{"compound": "FePd intermetallic", "space_group": "Pm3̄m, cubic", "system": "at 3 GPa", "method": "PBEsol", "remark": "not the ground state", "lattice constant a [Å]": 2.984, "mass per unit volume [g/cm³]": 10.14, "mean distance to the closest neighbouring atom [Å]": 2.585, "distance from iron to the closest atom in its first coordination shell [Å]": 2.585, "maximum distance from Fe to its first-shell neighbors [Å]": 2.585, "ΔV/V [%]": -1.549}
{"compound": "lead hafnium titanium oxide (Pb₂HfTiO₆)", "space_group": "I4mm, tetragonal", "system": "at 7.5 GPa", "method": "r2SCAN", "lattice constant a [Å]": 5.613, "lattice parameter c [Å]": 8.078, "mass per unit volume [g/cm³]": 9.613, "mean distance to the closest neighbouring atom [Å]": 2.049, "distance from oxygen to the closest atom in its first coordination shell [Å]": 1.841, "maximum distance from O to its first-shell neighbors [Å]": 2.079}
{"compound": "CuSn₄ intermetallic", "space_group": "Ccce, orthorhombic", "system": "+3% biaxial strain in the (010) plane", "method": "PBE", "lattice constant a [Å]": 6.602, "unit-cell edge length b [Å]": 11.57, "lattice parameter c [Å]": 6.588, "mass per unit volume [g/cm³]": 7.103, "mean distance to the closest neighbouring atom [Å]": 2.816, "distance from tin to the closest atom in its first coordination shell [Å]": 2.816}
{"compound": "Fe₂Co₃Ni₃ intermetallic", "space_group": "Pmmm, orthorhombic", "system": "-2.4% uniaxial strain along [100]", "method": "PBE", "lattice constant a [Å]": 3.442, "unit-cell edge length b [Å]": 3.594, "lattice parameter c [Å]": 7.125, "mass per unit volume [g/cm³]": 8.752, "mean distance to the closest neighbouring atom [Å]": 2.473, "distance from iron to the closest atom in its first coordination shell [Å]": 2.472}
{"compound": "bcc Na", "system": "at 4 GPa", "method": "PBE", "lattice constant a [Å]": 3.815, "mass per unit volume [g/cm³]": 1.375, "mean distance to the closest neighbouring atom [Å]": 3.304, "distance from sodium to the closest atom in its first coordination shell [Å]": 3.304, "maximum distance from Na to its first-shell neighbors [Å]": 3.304, "ΔV/V [%]": -25.65, "experimental value": "Na (Im-3m) at ambient pressure: a = 4.291 Å (293 K, diffraction); Na (bcc, Im-3m) at ambient pressure: density 0.97 g/cm³"}
{"compound": "alpha-SnO", "space_group": "P4/nmm", "method": "PBE+D3(BJ)", "lattice constant a [Å]": 3.837, "lattice parameter c [Å]": 4.758, "mass per unit volume [g/cm³]": 6.387, "mean distance to the closest neighbouring atom [Å]": 2.241, "distance from tin to the closest atom in its first coordination shell [Å]": 2.241, "maximum distance from Sn to its first-shell neighbors [Å]": 2.241, "experimental value": "a = 3.79, c = 4.83 Å (romarchite), density 6.3 g/cm³"}
{"compound": "CuRb₂SbCl₆", "space_group": "P3̄m1, trigonal", "system": "at 3 GPa", "method": "PBEsol", "lattice constant a [Å]": 6.910, "lattice parameter c [Å]": 5.824, "mass per unit volume [g/cm³]": 3.923, "mean distance to the closest neighbouring atom [Å]": 2.701, "distance from antimony to the closest atom in its first coordination shell [Å]": 2.609, "maximum distance from Sb to its first-shell neighbors [Å]": 2.609}
{"compound": "In₄PAs₂Sb", "space_group": "R3m, rhombohedral", "system": "-2.25% biaxial strain in the (0001) plane", "method": "PBE", "lattice constant a [Å]": 4.313, "lattice parameter c [Å]": 43.93, "mass per unit volume [g/cm³]": 5.363, "mean distance to the closest neighbouring atom [Å]": 2.644, "distance from phosphorus to the closest atom in its first coordination shell [Å]": 2.570, "maximum distance from P to its first-shell neighbors [Å]": 2.618}